With optB88-vdW, we obtain for the (11-20) surface of Al4GaAs4Sb in R3m, no. 160 (6.2 Å film) an ionization potential of 5.15 eV. Calculations on the (100) surface of MgSr2B2O6 in C2/m, no. 12 (8.0 Å film) with DFT-PBE yield an ionization potential of 4.39 eV. With MS2, we obtain for a two-dimensional (2D) nanosheet of NbAlAs2Br2 in Pm, no. 6 (1 layer) (remark: doubtful) an ionization potential of 5.54 eV. With HSE06@PBE, we obtain for the (101) surface of KInTe2 in I4/mcm (5.7 Å film) an ionization potential of 4.89 eV. Calculations on the (110) surface of zinc-blende Sn0.5Ge0.5 (8.8 Å film, hydrogen-capped) with DFT-PBE yield an ionization potential of 4.54 eV. Calculations on a two-dimensional (2D) nanosheet of TiPbBr6 in R3, no. 146 (1 layer) with DFT-PBEsol yield an ionization potential of 6.78 eV. Calculations on the (11-20) surface of Li3Sb in P63/mmc, no. 194 (9.1 Å film) with HSE06@PBE yield an ionization potential of 4.31 eV. Experiment gives Li3Sb (α, Na3As type, P63/mmc) an ionisation energy of 3.9 eV (photoemissive threshold). Calculations on the (001) surface of KCl (18.7 Å film) with PBE+D3(BJ) yield an ionization potential of 6.23 eV. In experiments on KCl (Fm-3m), the ionisation energy is 8.72 eV (photoelectric threshold). With rev-vdW-DF2, we obtain for a two-dimensional (2D) nanosheet of α-GeSe (1 layer) an ionization potential of 4.67 eV. As measured, GeSe (orthorhombic layered, Pnma) has an ionisation energy of 5.48 eV (XPS). With RPBE+D3, we obtain for the (0001) surface of SnO2 in P3221 (14.6 Å film) an ionization potential of 7.16 eV. When SnO2 (rutile, P42/mnm) is measured, the ionisation energy is 8.5 eV. With HSE06@PBE, we obtain for the (10-10) surface of wurtzite GaN in P63mc (8.3 Å film) an ionization potential of 6.53 eV. In experiments on GaN (P63mc), the ionisation energy is 7.5 eV (p-type; sum of electron affinity and band gap). Calculations on the (001) surface of NaCl (11.2 Å film) with DFT (r2SCAN) yield an ionization potential of 7.04 eV. In the lab, NaCl (Fm-3m) shows an ionisation energy of 8.54 eV (photoelectric threshold). Calculations on the (100) surface of RbGeCl3 in P21/m, no. 11 (5.5 Å film) with PBE+D3(BJ) yield an ionization potential of 6.22 eV. Calculations on the (11-20) surface of wurtzite InSb (4.6 Å film) with DFT (LDA) yield an ionization potential of 5.15 eV. In the lab, InSb (F-43m) shows an ionisation energy of 4.77 eV. Calculations on the (110) surface of tetragonal LiBO2 (6.0 Å film) with HSE06@PBE yield an ionization potential of 7.83 eV. With DFT (LDA), we obtain for a two-dimensional (2D) nanosheet of SbVC2 in R3m, no. 160 (1 layer) (remark: doubtful) an ionization potential of 6.19 eV.